DFT results

formula	functional	mean atomic volume [Å3/atom]	measured
rock-salt europium selenide	r2SCAN+D4	28.4	volume 29.66 Å³/atom (diffraction)